Computed values

Experimentally, Sb2S3 (orthorhombic) has a band gap of 1.7 eV (0 K, approximate). At the HSE06@PBE level, antimony trisulfide (C2/m, #12) shows a computed electronic band gap of 1.72 eV.
According to r2SCAN, an atomically thin sheet of GeSb<sub>2</sub>SeTe<sub>3</sub> (R3m, #160) (2L) (remark: doubtful) has a CBM depth below vacuum of 5.13 eV.
At the PBEsol level, the (100) barium zinc oxysulfide surface (Cmcm, #63) (slab thickness = 3.9 Å) shows an E<sub>vac</sub> − E<sub>VBM</sub> of 4.84 eV.
According to PBE+D3(BJ), alpha-ZrNI (Pmmn) has an orientationally averaged effective hole mass (harmonic average) of 0.376 m₀.
According to PBE, Mg on a lattice site in hcp cadmium ((0001)-oriented, in-plane biaxial strain of +2%, 1 of 36 sites doped) (remark: doubtful) has a DOS within ~0.4 eV of E<sub>F</sub> of 0.338 states/eV per atom.
According to r²SCAN+rVV10, In<sub>2</sub>SSe (Cm, #8) has a volume per atom of 28.0 Å3/atom.
At the r2SCAN level, the (001) TaW<sub>2</sub> surface (Fmmm, #69) (slab thickness = 13.5 Å) shows a DOS within ~0.2 eV of E<sub>F</sub> of 0.576 states/eV per atom.
At the rev-vdW-DF2 level, a nanosheet of FeCoTe₂ (P4̄m2, No. 115) (layer count 1) (remark: doubtful) shows a computed electronic band gap of 0.00 eV.
According to PBEsol, the (001) GeSi surface (Pmma, #51) (11.1 Å thick hydrogen-passivated film) has an E<sub>vac</sub> − E<sub>VBM</sub> of 4.74 eV.
At the SCAN level, the (010) SiSn surface (Imm2, #44) (11.1 Å thick hydrogen-passivated film) (remark: doubtful: it includes the strain energy of another functional's geometry) shows a surface energy referenced to the bulk and molecular H<sub>2</sub> of 0.237 J m⁻².
Experiment gives Mn (I-43m) a volume of 12.21 Å³/atom (298 K, diffraction). At the MEAM (force field) level, manganese (Fm-3m, #225) shows a volume per atom of 12.5 Å3/atom.
At the PBE level, a neutral vacancy on the Se sublattice in silver tin diselenide (R-3m, #166) (calculated in a cell of 28 atoms) shows a DOS within ~0.4 eV of E<sub>F</sub> of 0.321 states/eV per atom.
According to rigid-ion Morse (force field), Ti2SnO6 (C222) has a volume per atom of 20.7 Å3/atom.
According to PBE, the (010) AgCl<sub>3</sub>Li<sub>2</sub> surface (Immm, #71) (slab thickness = 13.1 Å) (remark: doubtful: it includes the strain energy of another functional's geometry) has a surface energy σ of 0.15 J m⁻².
At the PET-OMAD-S (machine-learned potential) level, the (11-20) CNNbTi surface (P3m1, #156) (slab thickness = 8.9 Å) shows a surface energy σ of 2.45 J m⁻².
At the r2SCAN level, AuGe<sub>2</sub>PdSr (F222, #22) shows a volume per atom of 20.6 Å3/atom.
According to PBE, the (100) NiSiTi surface (P4/nmm, #129) (slab thickness = 9.0 Å) has an avg. NN distance r<sub>NN</sub> of 2.408 Å, a distance between the top and bottom atomic planes of the slab of 7.428 Å and a minimum interatomic distance of 2.317 Å.
Experiment gives Li3Sb (α, Na3As type, P63/mmc) an ionisation energy of 3.9 eV (photoemissive threshold). According to PBE, the (0001) surface of hexagonal Li3Sb (P63/mmc) (16.7 Å film) has an E<sub>vac</sub> − E<sub>VBM</sub> of 3.11 eV.
At the LDA level, the (001) BiNaSe<sub>2</sub> surface (Fd-3m, #227) (slab thickness = 12.1 Å) shows a computed minimum vertical band gap of 1.654 eV.
At the optB88-vdW level, an atomically thin sheet of SSe<sub>3</sub>Sn<sub>2</sub> (Pc, #7) (number of layers: 1) shows an orientationally averaged effective hole mass (harmonic average) of 0.409 m₀.
Measurements on MnPt3 (Pm-3m) find a saturation moment per atom of 1.01 μB. According to revPBE, L12 MnPt3 (Pm-3m) has a net magnetization of 1.06 Bohr magnetons per atom.
At the PET-MAD-S 1.6 (machine-learned potential) level, the (11-20) MgS<sub>4</sub>Zn<sub>3</sub> surface (P3m1, #156) (slab thickness = 3.8 Å) shows a surface energy σ of 0.45 J m⁻².
According to r2SCAN, the (110) Ru<sub>2</sub>TaTi surface (P4/mmm, #123) (slab thickness = 8.7 Å) has a workfunction of 4.61 eV.
According to PET-OMAD-S (machine-learned potential), the (11-20) C<sub>4</sub>Si<sub>3</sub>Ti surface (P3m1, #156) (slab thickness = 7.8 Å) has a surface energy σ of 2.31 J m⁻².